{"compound": "BaO5Ti2", "space_group": "C2/m", "measured": "BaO5Ti2 (monoclinic, C2): density 5.2 g/cm³ (single crystal)", "method": "DFT (r2SCAN)", "lattice parameter a [Å]": 16.97, "unit-cell edge length b [Å]": 3.892, "c-axis lattice parameter [Å]": 9.514, "density [g/cm^3]": 5.096, "average nearest-neighbor distance [Å]": 1.980, "β (conventional cell) [deg]": 103.1}
{"compound": "As2MgO6", "space_group": "P-421m", "method": "DFT (r2SCAN)", "remark": "doubtful: two programs disagree under PBEsol", "formation energy per atom [eV per atom]": -1.63}
{"compound": "GeMoN4Na2", "space_group": "I-4", "method": "hybrid DFT (HSE06)", "calculated energy gap [eV]": 2.93}
{"compound": "O6OsRe", "system": "sheet, +0.8% biaxial strain in its plane", "method": "DFT-PBEsol", "remark": "doubtful: two programs disagree under PBEsol", "ΔE vs. the undeformed cell [meV/atom]": 2.186}
{"compound": "Cs2SnCl3Br", "space_group": "I4mm", "method": "WC", "V/N [Å3/atom]": 36.9}
{"compound": "Mo6Ni2Pt", "space_group": "P-3m1", "method": "EAM (force field)", "remark": "without LO-TO splitting", "highest Γ-point phonon frequency [1/cm]": 220}
{"compound": "CuNi2Se6", "space_group": "C2/m", "system": "+2% uniaxial strain along [010], other dimensions held", "method": "DFT (r2SCAN)", "remark": "doubtful: it relaxed to a cell whose proportions differ from the given one's by over 8%", "calculated energy gap [eV]": 0.00}
{"compound": "CoNi4Si3Y2", "space_group": "P-4m2", "system": "-2% uniaxial strain along [100]", "method": "DFT (r2SCAN)", "electronic DOS in a window of about ±0.2 eV centered on the Fermi energy [states/eV per atom]": 0.627, "spin polarization near E_F [%]": -11.07, "largest single-site spin moment (m_max) [Bohr magnetons]": 1.913, "ΔE vs. the undeformed cell [meV/atom]": 3.570, "σ_uniaxial (tensile > 0) [GPa]": -3.556}
{"compound": "CaHO2V", "space_group": "P4/mmm", "method": "SevenNet-l3i5 (machine-learned potential)", "remark": "doubtful: it relaxed to a cell whose proportions differ from the given one's by over 8%", "V/N [Å3/atom]": 11.3}
{"compound": "Al3Y2", "space_group": "Cmcm", "method": "DFT-PBEsol", "lowest q = 0 optical phonon frequency ν_opt (minus sign if imaginary) [1/cm]": 74.20}
{"compound": "AlNiPdTi", "space_group": "P-6m2", "method": "DFT (r2SCAN)", "V/N [Å3/atom]": 14.5}
{"compound": "Ga2TaZr3", "space_group": "P-3m1", "method": "DFT (r2SCAN)", "density [g/cm^3]": 8.615, "average nearest-neighbor distance [Å]": 2.806, "lattice parameter a [Å]": 4.814, "c-axis lattice parameter [Å]": 5.705, "Ga-site bond length averaged over the 11 nearest neighbours [Å]": 2.983}
{"compound": "CO2", "space_group": "P42/mnm", "system": "at 4 GPa", "method": "evGW0@r²SCAN", "calculated E_g^dir [eV]": 11.77}
{"compound": "GeS5Sn3Te3", "space_group": "P3m1", "system": "on the lattice of ZrSn3S5Te3", "method": "HSE06+D3(BJ)", "electronic DOS in a window of about ±0.4 eV centered on the Fermi energy [states/eV per atom]": 0.200}
{"compound": "PbSnO3", "space_group": "C2/m", "system": "+1.5% biaxial strain in the (001) plane", "measured": "unstrained PbSnO3 (Fd-3m): volume 15.39 Å³/atom (diffraction)", "method": "r²SCAN+rVV10", "V/N [Å3/atom]": 15.5}
{"compound": "AlBaCa2", "space_group": "Cmcm", "method": "SCAN", "electronic DOS in a window of about ±0.2 eV centered on the Fermi energy [states/eV per atom]": 0.952}
{"compound": "Hg3STe3Zn", "space_group": "R3m", "system": "+1.8% shear strain between [11-20] and [0001]", "method": "GW (G₀W₀@r²SCAN)", "calculated energy gap [eV]": 0.33}
{"compound": "stannite CdCu2GeSe4", "space_group": "I-42m", "system": "-2.4% uniaxial strain along [110]", "method": "DFT-PBEsol", "ΔE vs. the undeformed cell [meV/atom]": 3.047, "σ_uniaxial (tensile > 0) [GPa]": -1.690}
{"compound": "AsB7N3P3", "space_group": "Imm2", "system": "+2.4% uniaxial strain along [001], other dimensions held", "method": "DFT-PBEsol", "ΔE vs. the undeformed cell [meV/atom]": 6.990, "σ_uniaxial (tensile > 0) [GPa]": 10.26}
{"compound": "Cu4LuYZr6", "space_group": "I4mm", "method": "DFT (LDA)", "electronic DOS in a window of about ±0.4 eV centered on the Fermi energy [states/eV per atom]": 0.875}
{"compound": "CdGeSe4Zn", "space_group": "I-4", "method": "PBEsol+D3", "conduction-band effective mass [m0]": 0.12}
{"compound": "ordered Sc0.875Al0.125N", "space_group": "Imm2", "system": "at 8 GPa", "method": "DFT (r2SCAN)", "directionally averaged hole effective mass (harmonic mean) [m0]": 0.369}
{"compound": "RuAl3", "space_group": "P63/mmc", "system": "+1% biaxial strain in the (11-20) plane", "method": "DFT (r2SCAN)", "V/N [Å3/atom]": 15.4}
{"compound": "Ba2PtCu", "space_group": "R3m", "system": "-2.25% biaxial strain in the (0001) plane", "method": "HISS", "electronic DOS in a window of about ±0.2 eV centered on the Fermi energy [states/eV per atom]": 0.779, "average Fermi velocity [10⁵ m/s]": 3.758, "ΔE vs. the undeformed cell [meV/atom]": 9.634, "mean biaxial stress (tension positive) [GPa]": -1.810}
{"compound": "CoAg2AuIn2", "space_group": "P3m1", "method": "DFT (r2SCAN)", "V/N [Å3/atom]": 17.9}
{"compound": "half-Heusler ErPdSb", "measured": "band gap 0.28 eV (polycrystal, Arrhenius slope of high-temperature resistivity)", "method": "hybrid DFT (HSE06)", "remark": "doubtful", "calculated energy gap [eV]": 0.30}
{"compound": "Al2Au3La", "space_group": "P6/mmm", "method": "DFT-PBEsol", "V/N [Å3/atom]": 19.6}
{"compound": "InGa3BP5", "space_group": "R3m", "system": "-2.25% biaxial strain in the (11-20) plane, other dimensions held", "method": "hybrid DFT (HSE06)", "average nearest-neighbor distance [Å]": 2.225, "minimum distance from P to its nearest neighbors [Å]": 1.931, "first-shell P bond distance (max.) [Å]": 2.473}
{"compound": "Ba2MnSe4", "space_group": "Fmmm", "system": "-1% uniaxial strain along [100]", "method": "hybrid DFT (HSE06)", "remark": "not the ground state", "calculated energy gap [eV]": 0.00}
{"compound": "ordered W0.5Mo0.5Se2", "space_group": "Pm", "method": "rev-vdW-DF2", "formation energy per atom [eV per atom]": -0.62}
{"compound": "GeMgO3 ilmenite", "system": "-0.5% uniaxial strain along [1-100]", "method": "DFT (r2SCAN)", "ΔE vs. the undeformed cell [meV/atom]": 0.290, "σ_uniaxial (tensile > 0) [GPa]": -1.585}
{"compound": "Cd2SnS2Te", "space_group": "I4/mmm", "method": "rMS-RPBEl", "formation energy per atom [eV per atom]": -0.26}